Calculated properties

At the PBEsol level, CdSnHg2Se4 (Pmmm, No. 47) (-4.5% isotropic strain within the (001) plane) (remark: doubtful: the k-mesh, or the interpolation on it, may be too coarse) shows a density of electronic states g(E) within roughly 0.2 eV on either side of the Fermi level of 0.223 states/eV per atom.
At the PET-OMAD-S (machine-learned potential) level, Hf2TiS6 (P-3m1, No. 164) (remark: doubtful: it includes the strain energy of another functional's geometry) shows a ΔE_f of -1.51 eV per atom.
According to PBE, Pb2ZrSnO6 (I4/m) has a volume of 14.1 Å3/atom.
According to PET-OMat-S (machine-learned potential), zinc tin trioxide (C2/m, No. 12) has a volume of 12.8 Å3/atom.
At the LDA (VWN) level, EuCo2Si2 (I4/mmm, No. 139) (ε_biax = -3% in the (001) plane, all other strains zero) (remark: doubtful) shows a density of electronic states g(E) within roughly 0.2 eV on either side of the Fermi level of 0.853 states/eV per atom and a spin polarisation of the electronic states near the Fermi level of 42.88 %.
At the PBE level, SnSi3O8 (C2/m) shows an a of 8.666 Å, a length of lattice vector b of 5.712 Å, a unit-cell parameter c of 4.399 Å, a mass per unit volume of 5.050 g cm⁻³, a mean distance to the closest neighbouring atom of 1.818 Å and a cell angle beta (conventional cell) of 91.74 °.
According to r2SCAN+D3(BJ)-ATM, Ba3ZrTi2O9 (Amm2, No. 38) (+1% isotropic strain within the (001) plane) has a calculated smallest direct gap of 2.680 eV.
At the PET-OMat-S (machine-learned potential) level, CrFeCo4Ge2 (R-3m, No. 166) (-2% isotropic strain within the (0001) plane) shows a volume of 11.5 Å3/atom.
According to r²SCAN, Heusler Ni2MnGe (under 3 GPa) has a volume of 11.8 Å3/atom.
According to SevenNet-l3i5 (machine-learned potential), TlBiO3 (Pbcm, No. 57) (at the lattice parameters of TlVO3) has a lowest optical phonon frequency at Γ (imaginary shown as negative) of -148.6 cm^-1.
At the r2SCAN0 level, Sc2AlN3 (I4/mmm) shows a calculated smallest direct gap of 2.540 eV.
According to r²SCAN, CsMoIn2F6 (Fm-3m) (remark: doubtful: the gap is so narrow that the bands may be inverted) has an electron effective mass m* of 0.54 m₀.
At the PBEsol level, TiMoPt3Co3 (P-4m2, No. 115) shows a volume of 13.1 Å3/atom.
At the SCAN level, ScPb2PTe6 (Fm-3m, No. 225) shows a density of electronic states g(E) within roughly 0.2 eV on either side of the Fermi level of 0.430 states/eV per atom.
At the MACE-MPA-0 (machine-learned potential) level, ordered In0.5Ga0.25Al0.25Sb (P3m1, No. 156) shows a volume of 32.8 Å3/atom.
According to PBEsol, La4HfZr2O12 (R-3, No. 148) (uniaxially strained by +2% along [11-20]) has a volume of 13.5 Å3/atom.
At the MACE-MPA-0 (machine-learned potential) level, Ba2LaTi3O8 (P4/mmm) shows a ΔE_f of -3.16 eV per atom.
At the PBE+D3(BJ) level, antimony tritelluride (R-3m, No. 166) (under 6 GPa) shows a lowest optical phonon frequency at Γ (imaginary shown as negative) of 65.01 cm^-1.
At the PBE+D3(BJ) level, silicon(IV) selenide (Ibam, No. 72) shows a ΔE_f of -0.38 eV per atom. As measured, it has a formation enthalpy of -180 kJ/mol, or -0.61 eV/atom (298 K, thermochemical tables).
According to PBEsol, B1 germanium carbide (-1.5% isotropic strain within the (001) plane) has a lowest optical phonon frequency at Γ (imaginary shown as negative) of -113.6 cm^-1.
At the PBE level, MnCo7 (P4/mmm) (-1% biaxial strain in the (110) plane) shows a magnetic moment of 1.91 μB/atom.
At the PET-OMat-S (machine-learned potential) level, YPtAl (P-62m) shows a lowest optical phonon frequency at Γ (imaginary shown as negative) of 78.69 cm^-1.
At the RPBE level, Pb2ScVO6 (Amm2) (on the lattice of Pb2ScNbO6) shows an electron effective mass m* of 1.77 m₀.
According to PBE, Y2Al3BN6 (Cm) (at 4.5 GPa) has a maximum distance from Al to its first-shell neighbors of 2.002 Å and a ΔV/V_0 of -3.641 %.
At the PBE level, SiIn (Pm-3m, No. 221) shows a ΔE_f of 0.50 eV per atom.
At the LDA level, NaY2FeO6 (R-3, No. 148) ([0001] axis strained by +3%, remaining dimensions unchanged) shows a magnetic moment of 0.30 μB/atom.
According to GFN1-xTB (tight binding), fcc iridium (under 8 GPa) has a volume of 14.7 Å3/atom. Measurements on Ir (Fm-3m) at ambient pressure find a volume of 14.15 Å³/atom (diffraction).
At the PBE+D3(BJ) level, α-SnO (P4/nmm) (+0.8% biaxial strain in the (001) plane) shows a strain perpendicular to the (001) plane of -0.532 %.
At the PBE level, RhCoCuNi (Cm, No. 8) shows a magnetic moment of 0.82 μB/atom.
According to HSE06@PBE, ordered Ge0.5Si0.5SSe (C2, No. 5) (uniaxially strained by +0.5% along [001]) has a calculated E_gap of 2.54 eV.
According to MACE-MPA-0 (machine-learned potential), PtPdNi2Ge4 (Pm, No. 6) has a ΔE_f of -0.36 eV per atom.
According to WC, Mg3ZnS3Se (Pmm2) (-3% biaxial strain in the (001) plane) (remark: doubtful) has a direction-averaged hole mass m_h (harmonic mean) of 0.798 m₀.